MACE-MPA-0 (machine-learned potential) predicts that Ti3Mn3Sn2 (space group P-6m2, hexagonal) has a volume of 16.4 Å³/atom. PBEsol gives AlNi (space group P4/mmm) (on the lattice of AlCu) a bulk modulus of 108 GPa. Experimentally, unstrained AlNi (Pm-3m) has a bulk modulus of 158 GPa. PBEsol predicts that TaNb (space group Cmmm) (+0.75% shear strain between [010] and [001]) (remark: without LO-TO splitting) has a highest zone-center phonon frequency of 168 cm-1. r2SCAN gives Si3C2Ge (space group P3m1, trigonal) a lattice constant a of 3.258 Å, a lattice constant c of 8.553 Å, a density of 3.822 g/cm³ and a mean distance to the nearest neighbour of 1.967 Å. PBEsol predicts that BaAlSiH (space group P3m1) (-0.8% biaxial strain in the (0001) plane) has a lattice constant a of 4.265 Å, a lattice constant c of 5.106 Å, a density of 3.992 g/cm³, a mean distance to the nearest neighbour of 2.132 Å, a shortest distance from H to its first shell of neighbours of 1.747 Å and a longest distance from H to its first shell of neighbours of 1.747 Å. Experiment gives unstrained BaAlSiH (P3m1) a = 4.309 Å (powder). LDA predicts that WSiC2 (space group R3m, rhombohedral) (under uniaxial strain of +2.25% in the [0001] direction) has a density of states within about 0.2 eV of the Fermi level of 0.401 states/eV per atom and a mean Fermi velocity of 3.404 10⁵ m/s. PW91 gives CdZn3S4 (space group Amm2, orthorhombic) a mean electron effective mass of 0.17 m_e. r2SCAN predicts that Cs2NaMnF6 (space group C2/m, monoclinic) has a largest spin moment on one atom of 3.740 μB. PBEsol gives Fe3Pt4Ni5 (space group Pmmm, orthorhombic) (under uniaxial strain of +1.2% in the [001] direction) a longest distance from Pt to its first shell of neighbours of 2.698 Å and a mean transverse strain of -0.430 %. vdW-DF2 gives SnGeO4 (space group P21/c) (+0.5% biaxial strain in the (001) plane) an energy relative to the unstrained cell of 0.298 meV/atom and a mean in-plane stress, positive in tension of 1.065 GPa. PBE gives PdPtSi2 (space group Pmn2_1, orthorhombic) a density of states within about 0.2 eV of the Fermi level of 0.273 states/eV per atom. HSE06@PBE predicts that MgCdHg2Te4 (space group Pmm2, orthorhombic) (+1.5% strain along the [001] axis, no transverse cell relaxation) has a calculated band gap of 0.92 eV.